InB2Sb3 in Imm2 by PET-MAD-S 1.6 (machine-learned potential) -> B0 74 GPa
ordered Sc0.4In0.4Al0.2N in #8 by PET-OMat-S+D3(BJ) (machine-learned potential) -> B0 196 GPa
SnGe2SiO8 in Immm by MACE-MPA-0 (machine-learned potential) -> B0 211 GPa
HfNZr in #31 by PET-OMAD-S (machine-learned potential) -> B0 168 GPa
Sr2ZrTiO6 in P4/mmm by rigid-ion Morse (force field) -> B0 174 GPa
CrMo5N6 in #164 by PET-OMat-S (machine-learned potential) -> B0 316 GPa
Ag3Mg5 in Amm2 by PET-OMat-S (machine-learned potential) -> B0 51 GPa
TaCu in P-6m2 by DFT (LDA) -> B0 189 GPa
N3NbTa2 in #155 by SevenNet-l3i5 (machine-learned potential) -> B0 335 GPa
CsSb2 in #227 by PET-OMAD-S (machine-learned potential) -> B0 37 GPa
B3 silver bromide by DFT-PBEsol -> B0 37 GPa; vs experiment: AgBr (rock salt, Fm-3m): bulk modulus = 40.5 GPa (single crystal, 300 K, adiabatic, from single-crystal elastic constants, ultrasonic pulse)
WC-type MoN in P-6m2 by PET-MAD-S 1.6 (machine-learned potential) -> B0 261 GPa; vs experiment: MoN (hexagonal delta, P63mc): bulk modulus = 335 GPa (powder, synchrotron XRD in diamond-anvil cell)
ordered Hf0.5Zr0.5Cl2F2 in #3 by DFT (LDA) -> B0 27 GPa
BiSbSe3 in #160 by PBE+D4 -> B0 43 GPa
Al3GaIn2N6 in #8 by PET-MAD-S 1.6+D3(BJ) (machine-learned potential) -> B0 186 GPa
zincblende Si0.5Ge0.5 in #216 by WC -> B0 82 GPa